Calculations on a MgZr3C2(0001) slab in P6_3/mmc with the study of adsorption in HSE06 (starting from r2SCAN's structures) yield an adsorption energy of O by HSE06 of -3.301 eV.

Calculations on Sb3Te4 in R-3m with r2SCAN+D4 yield a volume of 32.2 Å³/atom.

Calculations on TlCaBr3 in Pnma with r²SCAN yield a net moment of 0.00 μB/atom.

Calculations on Ca(OH)2-II with r²SCAN yield a density of 2.59 g/cm³, an energy above competing phases of 20 meV/atom and a cohesive energy of 4.48 eV/atom. As measured, Ca(OH)2 (P-3m1) has a cohesive energy of 2097.9 kJ/mol (298.15 K, enthalpy of atomisation at 298 K). As measured, Ca(OH)2 (portlandite, P-3m1) has a density of 2.2415 g/cm³ (299 K, X-ray density).

With r²SCAN, we obtain for ThGa2 in P6/mmm a volume of 22.2 Å³/atom. Experimentally, it has a volume of 22.17 Å³/atom (diffraction).

With PBEsol, we obtain for YSc2Sb in Cmcm a bulk modulus of 70 GPa.

Calculations on TaNb7Si8O32 in I-42m with r²SCAN yield a density of 5.09 g/cm³, an energy above competing phases of 112 meV/atom and a cohesive energy of 6.58 eV/atom.

With r2SCAN+rVV10, we obtain for CdAlSbTe in Pca2_1 a volume of 31.6 Å³/atom.

With HSE06, we obtain for rock-salt ZnO in Fm-3m a calculated band gap of 2.72 eV. As measured, ZnO (hexagonal, P63mc) has a band gap of 3.35 eV.

With r²SCAN, we obtain for Mg2Rh5ZnB2 in P4/mbm a volume of 12.7 Å³/atom.

With G₀W₀@r2SCAN (with r2SCAN's spin-orbit coupling added), we obtain for ZnBeTe2 in P-4m2 a calculated least direct gap by G0W0 with spin-orbit coupling of 2.94 eV and a calculated excess of the least direct gap over the band gap by G0W0 with spin-orbit coupling of 0.29 eV.

With r2SCAN+rVV10, we obtain for a Ta5Ge3B(10-10) slab in P6_3/mcm a work function of 4.69 eV.

Calculations on CdBeTe2 in Pna2_1 with r2SCAN+rVV10 yield a net moment of 0.00 μB/atom.

With r2SCAN+U, we obtain for K4MnO4 in P-1 a shear modulus of 15 GPa and a Young's modulus of 41 GPa.

With r²SCAN, we obtain for Li3LuCl6 in C2 a density of 3.13 g/cm³, an energy above competing phases of 4 meV/atom and a cohesive energy of 3.95 eV/atom.

Calculations on Pb3TiO5 in P4mm with HSE06 yield a volume of 17.7 Å³/atom.

Calculations on a CoNi3Si4(10-1) slab in Pm (spin-unpolarized) with r²SCAN yield a surface energy of 2.18 J/m2.

Calculations on an In7NbSe20(010) slab in P1 with r2SCAN+rVV10 yield a surface energy of 0.18 J/m2.

With r2SCANh, we obtain for DyFeO3 orthoferrite a density of 7.96 g/cm³ and an energy above competing phases of -11 meV/atom. Experimentally, it has a density of 7.84 g/cm³ (orthorhombic perovskite).

Calculations on a C3AsN3F8(20-1) slab in C2/c with r2SCAN+rVV10 yield a surface energy of 0.15 J/m2.

With r²SCAN, we obtain for a ZrTi2Ga5(112) slab in I4/mmm a surface energy of 1.60 J/m2.

Calculations on kesterite-type Cu2ZnSnSe4 with r²SCAN yield a bulk modulus of 64 GPa.

With r²SCAN, we obtain for K2MnSe2 in Ibam an energy of formation of -1.30 eV/atom.

Calculations on the (130) surface of ZnNiPt2O6 in Cmmm with RPBE yield an adsorption energy of O by RPBE of 2.139 eV, an adsorption energy of OOH by RPBE of 3.38 eV and an adsorption energy of O less that of OOH by RPBE of -1.24 eV.